DFT results

Experimentally, CdIn2S4 (Fd-3m) has a smallest direct gap of 2.62 eV (spinel, 300 K, allowed transition, optical). RPBE gives CdIn2S4 in Fd-3m a computed direct gap E_g^dir of 1.10 eV.

Measurements on CdP2 (P43212) find a band gap of 2.02 eV (single crystal, 293 K). r2SCAN0 gives tetragonal CdP2 a computed direct gap E_g^dir of 3.06 eV.

Experimentally, LaCoGe3 (I4mm) has a volume of 18.67 Å³/atom (diffraction). B3LYP gives LaCoGe3 in I4mm, no. 107 a volume of 19.4 Å3/atom.

r2SCAN0 gives Bi2CdS4 in C2/m, no. 12 a formation energy of -0.52 eV/atom.